Measurements on the (110) surface of GaAs (F-43m) find an ionisation energy of 5.5 eV (zinc blende, single crystal, (110) face, cleaved in UHV).
Q: What does WC give for zincblende GaAs(1 1 0) surface (12.2 Å thick film)?
A: The ionisation energy is 4.86 eV.

Task: estimate the HSE06@PBE result for a neutral missing O atom (next to 1 Ge, 1 Si and 1 Sn) in orthorhombic Sn2GeSiO8 (Cmmm) (supercell size: 24 atoms).
Answer: calculated largest spacing between adjacent energy levels near the Fermi level 2.974 eV and calculated occupied-unoccupied gap 2.974 eV

Task: estimate the WC result for SrCu2O3 (Cmmm).
Answer: N(E) within ~0.4 eV of EF 0.312 states/eV per atom

Q: What does WC give for β-MgPd3(1 1 1) surface (6.8 Å thick film)?
A: The N(E) within ~0.2 eV of EF is 1.104 states/eV per atom.

Task: estimate the DFT-LDA result for a neutral Ga vacancy (next to 1 As and 3 Bi) in Ga2AsBi (R3m) (28-atom cell, from the pure elements).
Answer: energy of formation 0.59 eV

Task: estimate the PBE0@PBE result for orthorhombic InI(1 0 0) surface (Cmcm) (9.5 Å thick film).
Answer: calculated band gap 2.95 eV

Experimentally, HfO2 (phase not stated) has an electron affinity of 2.7 eV.
Q: What does GGA-PBE give for monoclinic HfO2(0 0 1) surface (5.3 Å thick film) (remark: doubtful: the cells may differ in a second way, such as a distortion that only some of them made, so their differences needn't come from the stated change)?
A: The EA is 2.70 eV.

Task: estimate the GGA-PBEsol result for NbMoN2 (P-6m2) (remark: without LO-TO splitting).
Answer: highest optical phonon frequency at Γ 645 cm-1

Q: What does GGA-PBEsol give for the (110) surface of L10 NiFe (P4/mmm) (5.2 Å film)?
A: The WF is 4.81 eV.

Measurements on Ta2O5 (phase not stated) find a band gap of 4.2 eV (300 K).
Q: What does HSE06 hybrid DFT give for orthorhombic Ta2O5 (Cmmm)?
A: The calculated largest spacing between adjacent energy levels near the Fermi level is 3.653 eV and the calculated occupied-unoccupied gap is 3.653 eV.

Task: estimate the PBE+rVV10L result for orthorhombic AuCuSn8(0 1 0) surface (C222) (5.9 Å thick film) (remark: doubtful).
Answer: N(E) within ~0.2 eV of EF 0.436 states/eV per atom

Task: estimate the GGA-PBE result for orthorhombic InCl(0 0 1) surface (Cmcm) (11.2 Å thick film).
Answer: ionisation energy 5.06 eV

Q: What does GGA-PBE give for trigonal CaMg2Sb2(0001) surface (P-3m1) (15.2 Å thick film)?
A: The calculated band gap is 1.17 eV.

Task: estimate the GGA-PBEsol result for orthorhombic CsCuO(1 0 0) surface (Cmcm) (11.8 Å thick film).
Answer: surface energy γ 0.21 J/m²

Task: estimate the MACE-MPA-0 (machine-learned potential) result for hexagonal La5Sn3Cl (P63/mcm).
Answer: formation energy -1.08 eV/atom

Task: estimate the GGA-PBE result for monoclinic Cd3HgS2Se2(0 1 0) surface (Cm) (8.6 Å thick film).
Answer: ionisation energy 5.79 eV

Task: estimate the GGA-PBEsol result for trigonal Rb3As5O9 (P31m).
Answer: lattice parameter along the a axis 8.346 angstrom and unit-cell edge length c 5.830 angstrom

Task: estimate the GGA-PBE result for orthorhombic TiNbMo2(0 1 0) surface (Imm2) (8.9 Å thick film).
Answer: N(E) within ~0.2 eV of EF 1.120 states/eV per atom

Q: What does PET-OMAD-S (machine-learned potential) give for Cu2Au7Zn3 (P-62m)?
A: The polycrystalline shear modulus in the Voigt-Reuss-Hill approximation is 25.67 GPa, the Hill-averaged Young's modulus is 72.61 GPa, the frequency of the highest optical mode at Γ in the computed cell is 197.3 cm-1, the Cu3Zn–Au3Zn mixing energy (P-6m2 endmembers as reference) is 8.248 meV per atom, the VRH Poisson's ratio is 0.414 and the polycrystalline longitudinal sound velocity is 3.397 km/s.

Task: estimate the GGA-PBEsol result for monoclinic InGaAl2S6(0 1 0) surface (Cm) (5.5 Å thick film).
Answer: mean NN distance 2.252 angstrom, distance between the top and bottom atomic planes of the slab 6.558 angstrom and shortest interatomic distance 2.178 angstrom

Task: estimate the GGA-PBE result for I substituting for S (site 2 of 3) in wittichenite Cu3BiS3 (1 out of 12).
Answer: substitutional energy 0.90 eV

Task: estimate the GGA-PBEsol result for the (010) surface of HfIn (Pnma) (6.1 Å film).
Answer: N(E) within ~0.2 eV of EF 1.103 states/eV per atom

Task: estimate the GGA-PBE result for the (010) surface of VMo3 (Cmmm) (6.6 Å film) (remark: doubtful: it includes the strain energy of another functional's geometry).
Answer: surface energy γ 2.86 J/m²

Task: estimate the r2SCAN meta-GGA result for a 2D slab of rhombohedral GeSb2STe3 (R3m) (1L nanosheet) (remark: doubtful).
Answer: EA 4.16 eV

Q: What does GGA-PBEsol give for Zn substituting for Cr in CrF3 (R-3c) (12.5% Zn)?
A: The total spin magnetic moment of the cell is 20 Bohr magnetons and the maximum local spin moment is 2.791 Bohr magnetons.

Q: What does r2SCAN meta-GGA give for a neutral missing Sn atom in monoclinic ordered Sn0.2Si0.3Ge0.5 (Cm) (supercell size: 30 atoms)?
A: The average outward displacement of the defect's nearest neighbors is -0.400 angstrom and the maximum atomic displacement in the host lattice is 0.589 angstrom.

Task: estimate the PET-OMAD-S (machine-learned potential) result for orthorhombic TaW(1 1 0) surface (Cmme) (9.2 Å thick film).
Answer: surface energy γ 3.24 J/m²

Task: estimate the WC result for a (0001)-oriented film of Sc2O3 (~7 Å thick, outermost O replaced by S).
Answer: N(E) within ~0.2 eV of EF 0.219 states/eV per atom

In the lab, Sb2Te3 (rhombohedral, R-3m) shows a highest zone-centre phonon of 165 cm⁻¹ (Raman spectroscopy).
Q: What does MACE-MPA-0+D3(BJ) (machine-learned potential) give for orthorhombic Sb2Te3 (Pnma) (remark: without LO-TO splitting)?
A: The highest optical phonon frequency at Γ is 157 cm-1.

Task: estimate the r2SCAN meta-GGA result for the (010) surface of NbTiO4 (Cmmm) (6.8 Å film).
Answer: WF 4.04 eV

Q: What does GGA-PBEsol give for rhombohedral ordered Ga0.5Al0.5Sb (R3m)?
A: The calculated band gap is 0.28 eV.

Q: What does r2SCAN meta-GGA give for orthorhombic ThSb2 (Cmme) (with +1.5% equibiaxial strain applied parallel to (110)) (remark: doubtful)?
A: The N(E) within ~0.4 eV of EF is 0.403 states/eV per atom.